Simulation summary

Task: estimate the GFN1-xTB (tight binding) result for 4H-Ge (P63/mmc).
Answer: V/N 24.4 A^3/atom
Measurements on Ge (Fd-3m) find a volume of 22.64 Å³/atom (298 K, diffraction).

Q: What does PBEsol+U give for orthorhombic AuCuK2O4 (Amm2, orthorhombic)?
A: The computed minimum vertical band gap is 1.086 eV.

Q: What does GGA-PBE give for CaCu3Ru4O12 (Im-3)?
A: The lattice parameter a is 7.471 Å, the mass per unit volume is 6.586 g/cc and the average nearest-neighbor distance ⟨d_NN⟩ is 1.988 Å.
As measured, it has a = 7.421 Å (295 K, powder X-ray diffraction).

Task: estimate the LAK result for tetragonal CaNbO2S (P4/mmm, tetragonal) (in the SrNbO2S lattice).
Answer: density of states within about 0.2 eV of the Fermi energy 0.311 states/eV per atom

Q: What does GGA-PBE give for chalcopyrite silver indium telluride?
A: The mass per unit volume is 5.665 g/cc, the average nearest-neighbor distance ⟨d_NN⟩ is 2.823 Å, the lattice parameter a is 6.566 Å, the c is 13.00 Å and the Ag-site bond length averaged over the 4 nearest neighbours is 2.812 Å.
Experiment gives AgInTe2 (I-42d) a density of 6.12 g/cm³ (chalcopyrite, X-ray) and a = 6.42, c = 12.59 Å (chalcopyrite, 298 K).

Q: What does GGA-PBEsol give for Ba2Zr6BCl17 (I4/m) (at 1.5 GPa)?
A: The V/N is 23.5 A^3/atom.
As measured, Ba2Zr6BCl17 (I4/m) at ambient pressure has a volume of 25.01 Å³/atom (diffraction).

Task: estimate the MACE-MPA-0 (machine-learned potential) result for Hf3Si3N8 (R-3m).
Answer: c44 127.4 GPa, Poisson's ratio ν_H in the Hill approximation 0.265, aggregate compressional wave velocity V_P 7.417 km s⁻¹, v_t (polycrystal) 4.193 km s⁻¹ and Debye temperature from elastic constants 625.2 K

Task: estimate the vdW-DF result for monoclinic ordered PbZnSe1.5Te0.5 (Pm, monoclinic).
Answer: m_h* (harmonic average over directions) 0.987 m₀

Q: What does GGA-PBEsol give for orthorhombic ordered FeSn0.25Ge1.75 (Amm2, orthorhombic) (-1% equibiaxial strain in (100))?
A: The net magnetic moment μ is 0.36 μB per atom.

Q: What does GGA-PBE give for a free-standing 2D crystal of Mo3SSe5 (remark: doubtful)?
A: The electron affinity (EA) is 3.82 eV.

Task: estimate the DFT-LDA result for Hf2Zr2SnS10 (P-3m1) (+0.75% biaxial strain in the (0001) plane).
Answer: computed band gap 0.65 eV

Task: estimate the GGA-PBEsol result for orthorhombic ordered Ge0.1Si0.9 (Imm2, orthorhombic) ([100], [001] shear strain component = +4.5%).
Answer: average nearest-neighbor distance ⟨d_NN⟩ 2.340 Å, min. Ge–1NN distance 2.366 Å and distance from germanium to the furthest atom in its first coordination sphere 2.411 Å